DFT results

GaTl₂LiF₆ in P3̄m1
functional: evGW@r2SCAN
theoretical maximum gap around the Fermi energy: 8.860 eV
theoretical energy of the lowest unoccupied state relative to the highest occupied state: 8.860 eV

LiGaO2 in I-42d
functional: MACE-MPA-0 (machine-learned potential)
volume: 11.3 A^3/atom
experimental value: LiGaO2 (Pna21): volume = 10.75 Å³/atom (diffraction)

CaAuSb in P63mc, (11-20) surface, 7.0 Å film
functional: DFT (PBEsol)
ionization energy: 4.08 eV

In₄RuLa, (001) film, thickness ≈ 15 Å, indices referred to the ordered cell, Sn substituted for the outermost In
functional: r2SCAN meta-GGA
density of states within about 0.2 eV of the Fermi energy: 0.389 states/eV per atom